LiMgN(101) surface (P4_2/mmc), 8.6 Å film by HSE06@PBE => calculated bandgap 2.15 eV [observed: bulk LiMgN (alloy, Fm-3m): band gap = 3.2 eV (photoacoustic spectroscopy)]
Mo2S3Se, isolated sheet by r²SCAN (remark: doubtful) => hole effective mass (harmonic mean over directions) 2.891 m0
Mg2ZnO3(001) surface (Immm), 9.1 Å film by PW91 => electron affinity (EA) 2.72 eV
NaLiTaNbO6 (R3) by GGA-PBEsol => atomic volume 11.9 Å³ per atom
hcp Pb(0001) surface, 14.6 Å film by PW91 => electronic density of states near the Fermi level (within about 0.2 eV) 0.661 states/eV per atom
Ti2S3O (Amm2) by GGA-PBEsol => atomic volume 16.2 Å³ per atom
Ti2HfCN2(110) surface (I4/mmm), 4.4 Å film by revPBE => workfunction 2.44 eV
MgSc2Ga2(100) surface (P4/mbm), 10.8 Å film by r2SCAN+rVV10 => electronic density of states near the Fermi level (within about 0.2 eV) 0.823 states/eV per atom
LaBi2 (Cmce), point defect Y_La, 1 in 8 by GGA-PBEsol (remark: doubtful) => electronic density of states near the Fermi level (within about 0.4 eV) 0.458 states/eV per atom
alpha-CdSO4 (Pmn21), (100) surface, 13.2 Å film by HSE06@PBE => calculated minimum direct energy gap 4.915 eV
rock-salt CaO (Fm-3m), (110) surface, 3.4 Å film by HSE06@PBE => IP 5.06 eV
HfC (I4/mmm), point defect N_C, under +1% of biaxial strain in the (001) plane, 12.5% N by GGA-PBEsol => electronic density of states near the Fermi level (within about 0.4 eV) 0.152 states/eV per atom
FeB-type YNi(010) surface (Pnma), 6.1 Å film by GGA-PBE => specific surface energy 1.55 J m⁻²
Cd3Se2S (Cmc21), (010) surface, 3.7 Å film by HSE06@PBE => calculated bandgap 2.66 eV
NaAlSi (P4/nmm), point defect H_i^0, under +0.75% of biaxial strain in the (001) plane, 24-atom cell, from the pure elements by GGA-PBEsol => E_f 0.43 eV
Ti3Hf2C2N3 (R3m) by GGA-PBEsol => lattice parameter a 3.100 Å, c lattice constant 37.71 Å
Sc4O3Se2S(100) surface (C2), 13.2 Å film by GGA-PBE (remark: doubtful: the cells may differ in a second way, such as a distortion that only some of them made, so their differences needn't come from the stated change) => average distance from each atom to its closest neighbor 2.172 Å, vertical distance between the film's topmost and bottommost nuclei 12.95 Å, minimum distance between any two atoms 1.935 Å
Be4La2YScO10 (P1) by GGA-PBEsol => ΔE_f -3.16 eV atom⁻¹
InGaNAs(11-20) surface (P3m1), 7.5 Å film by GGA-PBEsol => calculated minimum direct energy gap 0.580 eV
NbSe2 (P6_3/mmc), isolated sheet, 1 layer by PBE+D3(BJ) => workfunction 5.49 eV [observed: NbSe2 (P63/mmc): work function = 5.9 eV]
Ga2AlNP2(100) surface (Imm2), 7.3 Å film by revPBE (remark: doubtful: it includes the strain energy of another functional's geometry) => specific surface energy 0.69 J m⁻²
HP3-SiS2(110) surface, 5.7 Å film by DFT-LDA => IP 6.77 eV
Zn2CdHg3S3Te3 (Cm) by PET-OMat-S (machine-learned potential) => atomic volume 29.3 Å³ per atom
CaGeSi (R3m) by GGA-PBE => K_0 56 GPa
Mg4TeSSe2 (I-42m) by HSE (remark: doubtful: it includes the strain energy of another functional's geometry) => ΔH_mix relative to Mg2SSe (P-4m2) and Mg2TeSe (P-4m2) 2.420 meV/atom
NbMoS4 (Cm), point defect Ta_Nb, 16.7% Ta by PBE+D3(BJ) (remark: doubtful) => electronic density of states near the Fermi level (within about 0.4 eV) 0.435 states/eV per atom
WMo3C4(100) surface (Imm2), 7.2 Å film by r²SCAN => workfunction 4.36 eV
CoNiCu (P3m1) by rSCAN => electronic density of states near the Fermi level (within about 0.4 eV) 0.896 states/eV per atom, spin polarization near the Fermi level -67.16 %, max. atomic spin moment m_s 1.983 μ_B
CdZnTe2 (P3m1), Al substituting for Cd, 1 in 9 by PET-OMat-S (machine-learned potential) => substitution energy E_sub 0.26 eV
HfZrS2Se2 (Pm), point defect Sb_Se (next to 2 Hf and 1 Zr), 1 in 8 by PBE+D3(BJ) => calculated HOMO-LUMO gap 0.000 eV
InGa2AlO6 (R3), point defect H_i^0, 40-atom cell by GGA-PBE => maximum host-atom displacement 0.345 Å
WSSe (R3m), isolated sheet, 1 layer by revPBE (remark: doubtful) => electron affinity (EA) 3.08 eV